First-principles data

MACE-MPA-0 (machine-learned potential) predicts that monoclinic CoNi3Al4Si4 (#8) (2/2 superlattice) has a bulk modulus K of 138 GPa.
SevenNet-0 (machine-learned potential) gives Na2MgGeO4 (C2/m) a volume per atom of 10.7 Å3/atom.
GFN1-xTB (tight binding) gives hexagonal ordered W0.5Mo0.5S2 (#187) (remark: doubtful: it relaxed to a cell whose proportions differ from the given one's by over 8%) a modulus of rigidity (Hill average) of 30.97 GPa, a VRH Young's modulus of 79.15 GPa, a stiffness matrix element C11 of 177.5 GPa, a stiffness matrix element C12 of 40.77 GPa, a stiffness matrix element C13 of 13.67 GPa and a stiffness matrix element C33 of 85.77 GPa.
PBE+D3(BJ) predicts that monoclinic Au3CuSn2Sb2 (#10) (1/1 superlattice) has a density of states N(E) averaged over approximately E_F ± 0.4 eV of 0.394 states/eV per atom.
rev-vdW-DF2 gives a sheet of Bi2S3 (parallel bilayer, S-on-Bi stacking) a binding energy per unit area between the two layers of 0.264 J m-2.
GGA-PBE gives cubic Cs2TlInCl6 (#225) (1/1 superlattice) a m_h* (harmonic average over directions) of 0.730 m0.
MACE-MPA-0+D3(BJ) (machine-learned potential) gives orthorhombic NaAgO (#47) (1/1 superlattice) a volume per atom of 15.4 Å3/atom. Measurements on NaAgO (I-4m2) find a volume of 17.37 Å³/atom (diffraction).
LAK predicts that orthorhombic TaNbCN (#25) (2/2 superlattice) has a density of states N(E) averaged over approximately E_F ± 0.4 eV of 0.475 states/eV per atom.